Computed values

crystal; symmetry; case; experimental value; theory; remark; result
Hf4Si2AsPTe4; I-42m, no. 121; -; -; rev-vdW-DF2; -; computed band gap 0.0 eV
ZrMg2S4; C2/m, no. 12; -; -; r2SCAN+D3(BJ)-ATM; -; "mean electronic relative permittivity 5.731; long-wavelength refractive index (mean over directions) 2.394"
ReCaF6; R-3, no. 148; +1% equibiaxial strain in (11-20); -; HSEsol; -; magnetic moment 0.4 μB/atom
27R-silicon carbide; -; +0.8% equibiaxial strain in (0001); -; r2SCAN meta-GGA; -; strain normal to the (0001) plane -0.140 %
CoNdSi3; I4mm, no. 107; -; -; HSE06 hybrid DFT; -; magnetic moment 0.7 μB/atom
nickel ditelluride; Pa-3, no. 205; -; -; r2SCAN meta-GGA; without LO-TO splitting; highest zone-center phonon 177 cm-1
6H-ZnS; P63mc; at 1.5 GPa; ZnS (6H, P63mc) at ambient pressure: band gap = 3.84 eV; r2SCANh; -; computed band gap 3.5 eV
Ti2Se; P6_3/mmc, no. 194; -; Ti2Se (Pnnm): volume = 16.46 Å³/atom (diffraction); r2SCAN meta-GGA; -; volume 18 Å³/atom
Al3Rh2Ti; P4/mmm, no. 123; -; -; HISS; -; density of states within about 0.2 eV of the Fermi level 0.268 states/eV per atom
PbSi6C2Ge5; R3m, no. 160; -; -; HSE06 hybrid DFT; -; density of states within about 0.4 eV of the Fermi level 0.041 states/eV per atom
PbSr2; Fm-3m, no. 225; -; PbSr2 (Pnma): volume = 38.47 Å³/atom (diffraction); SCAN; -; volume 43 Å³/atom
NaH3N3C3O3Cl; R3m, no. 160; -2.25% equibiaxial strain in (0001); -; GW (G0W0@HSE06); doubtful: the step to a band edge, which was taken from another method's bands, may not hold here; computed band gap 8.8 eV
ZrTi4N4; I4/m, no. 87; with the lattice vectors of Hf4ZrN4; -; r2SCAN meta-GGA; -; density of states within about 0.2 eV of the Fermi level 0.573 states/eV per atom
AlIn3Sb2As2; R3m, no. 160; +2.4% equibiaxial strain in (0001); -; MACE-MPA-0 (machine-learned potential); -; lowest optical phonon at the zone centre (negative if imaginary) 31.01 cm⁻¹
ordered Cd0.75Zn0.25Se; R3m, no. 160; P = 3 GPa; -; DFT (PBEsol); -; lowest optical phonon at the zone centre (negative if imaginary) 22.76 cm⁻¹
CuPS; Pnma, no. 62; -; -; vdW-DF3-opt2; -; density of states within about 0.4 eV of the Fermi level 0.102 states/eV per atom
PtSnV2S8; P3m1, no. 156; -; -; optB88-vdW; doubtful: it includes the strain energy of another functional's geometry; formation energy -0.7 eV/atom
AuTiZr2; P4/mmm, no. 123; -; -; HISS; -; computed band gap 0.0 eV
MoCaAsO6; P312, no. 149; with the lattice vectors of BaMoAsO6; -; PBEsol+U; -; density of states within about 0.2 eV of the Fermi level 0.302 states/eV per atom
PbMgLi2Se4; I-4, no. 82; -; -; r2SCAN meta-GGA; -; hole mass (harmonic mean over directions) 0.565 m_e
CsAlSi; P-6m2; -; -; PET-OMAD-S (machine-learned potential); without LO-TO splitting; highest zone-center phonon 417 cm-1
As2SSe2; R-3m, no. 166; -1.5% equibiaxial strain in (0001); -; r2SCAN+D3(BJ); -; computed smallest direct gap 0.726 eV
Zr4Si2CN; P-3m1, no. 164; -; -; HSE06 hybrid DFT; -; density of states within about 0.2 eV of the Fermi level 0.303 states/eV per atom
zinc blende beryllium sulfide; F-43m, no. 216; under biaxial strain of -1.5% in the (111) plane, other dimensions fixed; unstrained BeS (F-43m): band gap = 5.5 eV; HSE06 hybrid DFT; -; computed band gap 4.1 eV
SrAgSi3; I4mm; -; -; r2SCAN meta-GGA; -; density of states within about 0.2 eV of the Fermi level 0.220 states/eV per atom
LaAuSi2; R-3m; -; -; DFT (PBEsol); -; formation energy -0.6 eV/atom
body-centered cubic vanadium; -; initial symmetry R-3m; shear modulus = 46.4 GPa, Young's modulus = 127 GPa, C11 = 228 GPa (single crystal, 300 K), C12 = 118.7 GPa (bcc, single crystal, 298 K); DFT (PBEsol); -; "density of states within about 0.2 eV of the Fermi level 1.745 states/eV per atom; mean Fermi velocity 4.064 10⁵ m/s; shear modulus (Hill average) 35.12 GPa; Young's modulus (Hill average) 99.48 GPa; elastic constant C11 294.9 GPa; elastic constant C12 149.3 GPa"
ordered Cd0.2Zn0.8O; I-4m2, no. 119; -; -; DFT-LDA; doubtful: the gap is so narrow that the bands may be inverted; electron effective mass 0.07 m_e
PtNiMnSc; F-43m, no. 216; -; -; DFT-LDA; -; "density of states within about 0.2 eV of the Fermi level 0.749 states/eV per atom; mean Fermi velocity 4.002 10⁵ m/s; spin polarisation near the Fermi level -25.17 %; largest spin moment on one atom 3.513 μB"
Ca2MoInN; P4/mmm; -; -; DFT (PBEsol); -; "elastic constant C13 64.80 GPa; elastic constant C33 271.5 GPa; elastic constant C44 66.14 GPa; largest spin moment on one atom 0.580 μB; Poisson's ratio (Hill average) 0.241; longitudinal speed of sound in a polycrystal 5.310 km/s"
hexagonal diamond Si; P63/mmc; +1.5% biaxial strain in the (10-10) plane; -; DFT (PBEsol); -; "energy relative to the unstrained cell 5.767 meV/atom; mean in-plane stress, positive in tension 3.068 GPa"
CrSi2; I4/mmm; -; CrSi2 (P6422): volume = 12.02 Å³/atom (diffraction); LAK; -; volume 12 Å³/atom